{"formula": "beta-MoSi2", "sg": "P6222", "case": "(0001) surface, 10.9 Å film", "xc": "DFT-PBE", "work function [eV]": 4.19, "experiment": "MoSi2 (I4/mmm): work function = 4.73 eV"}
{"formula": "BaZn2P2", "sg": "I4/mmm", "case": "(101) surface, 3.8 Å film", "xc": "revPBE", "electron affinity [eV]": 3.19}
{"formula": "tetragonal rutile stannic oxide (1 0 0) surface", "case": "t_film = 7.2 Å", "xc": "PBE+D3(BJ)", "ionization energy [eV]": 8.02, "experiment": "SnO2 (rutile, P42/mnm): ionisation energy = 8.5 eV"}
{"formula": "olivine-type magnesium thioaluminate", "case": "Ge_Al center (4-fold site), sublattice concentration 1/8", "xc": "DFT-PBEsol", "substitution energy [eV]": 2.84}
{"formula": "CaReH9", "sg": "P63/mmc", "xc": "PET-OMAD-S (machine-learned potential)", "formation energy [eV per atom]": -0.29}
{"formula": "SnGeS2", "sg": "Pmc21", "case": "sheet, 3 layers", "xc": "rev-vdW-DF2", "cleavage energy [J/m²]": 0.57}
{"formula": "KSbF6", "sg": "P42/mcm", "xc": "DFT-PBEsol", "density [g/cm³]": 3.392, "mean distance to the nearest neighbour [Å]": 1.987, "lattice constant a [Å]": 5.233, "mean distance from Sb to its 6 nearest neighbours [Å]": 1.898, "experiment": "a = 5.16, c = 10.07 Å (single crystal, single-crystal X-ray diffraction); KSbF6 (cubic, Ia-3): density = 3.457 g/cm³"}
{"formula": "MoPBr", "sg": "P63mc", "case": "sheet, 2 layers", "xc": "HSE03", "remark": "doubtful: the step to a band edge, which was taken from another method's bands, may not hold here", "work function [eV]": 6.21}
{"formula": "t-hafnium dioxide (1 0 0) surface", "case": "t_film = 8.9 Å", "xc": "HSE06@PBE", "calculated band gap [eV]": 4.89, "experiment": "bulk HfO2 (monoclinic, P21/c): band gap = 5.7 eV"}
{"formula": "β-Si3N4", "sg": "P63/m", "case": "neutral N vacancy (site 2 of 2), 28-atom cell, Si-rich", "xc": "DFT-PBEsol", "formation energy [eV]": 3.64}
{"formula": "CuIr2S4", "sg": "I41/amd", "xc": "DFT-PBE", "remark": "doubtful", "density of states within about 0.4 eV of the Fermi level [states/eV per atom]": 0.508}
{"formula": "Ca2Cu3O5", "sg": "Immm", "xc": "RPBE", "formation energy [eV per atom]": -1.47}